Simulation summary

formula, space group, system, functional, remark, result, experiment
L21 InPd2Sc, -, -, GGA-PBEsol, -, volume 17.0 Å³/atom, -
Sr2PdGa, R3m, -, r²SCAN, -, width of the photon-energy range with indefinite permittivity 0.00 eV; chroma √(a*² + b*²) 7; CIE 1976 lightness (L*) 81; red–green coordinate a* 2; b* 7; lowest principal plasma energy 3.68 eV, -
beta-CuNa2P2O7, -, -, r2SCAN+U, -, volume 12.7 Å³/atom, volume 12.77 Å³/atom (diffraction)
CrMnP2, Pmc21, -, r²SCAN, -, crystal density 5.01 g/cm3; decomposition energy (negative if stable) 23 meV per atom; atomisation energy per atom 3.91 eV/atom; total density of states (TDOS) at EF 0.46 per eV per atom, -
Ni2Ga, P63/mmc, -, r²SCAN, -, E_form -0.30 eV/atom, -
trigonal Mn8H5, P-3m1, -, r²SCAN, -, E_form -0.01 eV/atom, -
orthorhombic FeMnNiO4, Imma, (110) surface plane, r²SCAN, -, ionization potential (IP) 4.96 eV, -
monoclinic GaPr3Se2, C2/m, -, r²SCAN, -, shear modulus 36 GPa; elastic modulus 91 GPa, -
trigonal GaGeO3, P-31m, -, HSE, -, calculated electronic band gap 3.86 eV, -
rock-salt LaSe, Fm-3m, -, r²SCAN, -, bulk modulus 73 GPa, bulk modulus 74 GPa
monoclinic Sc6AsS3, P2_1/m, -, r²SCAN, -, E_form -1.57 eV/atom, -
monoclinic Ga2Fe8Si, C2/m, (31-1) surface plane, r²SCAN, -, vacuum work function 4.28 eV, -
Ge5Te6, P-3m1, "temperature: 300, grain: 20", r2SCAN+rVV10, "without scattering by electrons; metallic, and in good metals electrons carry most of the heat; the lattice part leaves out scattering by electrons, so may be too high", mean κ_lat at 300 K with no phonon–isotope scattering (r2SCAN phonon BTE) 1.74 W/mK, -
tetragonal Cu2AgAsTe4, I-4, -, r2SCAN+rVV10, -, crystal density 6.16 g/cm3; decomposition energy (negative if stable) 51 meV per atom; atomisation energy per atom 3.07 eV/atom; total density of states (TDOS) at EF 0.35 per eV per atom, -
rhombohedral calcium magnesium dioxide (CaMgO2), R-3m, -, r2SCAN+U, -, crystal density 3.48 g/cm3; decomposition energy (negative if stable) 93 meV per atom, -
Rb4Hf3S14, C2/c, (010) surface, r2SCAN+rVV10, -, surface energy 0.34 J/m², -
monoclinic Ta3NaN5, C2/m, no spin, r²SCAN, -, volume 11.8 Å³/atom, Ta3NaN5 (Cmcm): volume 11.69 Å³/atom (diffraction)
triclinic Zn3Cu6As4S12, P1, -, "r2SCAN+rVV10 with independent particles and HSE06's gap, at long wavelengths", -, IPA birefringence Δn(0) in the static limit 0.042; independent-particle refractive index in the long-wavelength limit 2.94, -
tetragonal zirconium silicon sulfide (ZrSiS), P4/nmm, -, r²SCAN, -, shear modulus 93 GPa; elastic modulus 226 GPa, -
orthorhombic GaZr3O, Cmcm, -, r²SCAN, -, minimum directional plasma frequency 1.83 eV; largest principal value of the plasma frequency tensor 4.75 eV; a-axis plasma frequency 4.75 eV; b-axis plasma energy ħω_p 1.83 eV; ωp (E ∥ c) 2.79 eV; rms electron velocity at the Fermi level 3.86 10⁵ m/s, -
monoclinic NbZrC2, C2/m, -, r²SCAN, -, volume 12.1 Å³/atom, -
huntite-type yttrium gallium borate, R32, -, r2SCANh, without LO-TO splitting, highest phonon wavenumber at q = 0 (without LO–TO splitting) 1342 cm^-1, "highest zone-centre phonon 1330 cm⁻¹ (powder, IR absorption in KBr)"
calcite-type indium(III) borate, -, (10-14) surface plane, r²SCAN, -, ionization potential (IP) 7.12 eV, -
orthorhombic Ga8Rh3Ho3, Immm, -, anisotropic Eliashberg theory in r2SCAN, -, Tc within anisotropic Migdal-Eliashberg theory at the r2SCAN level 2.7 K, -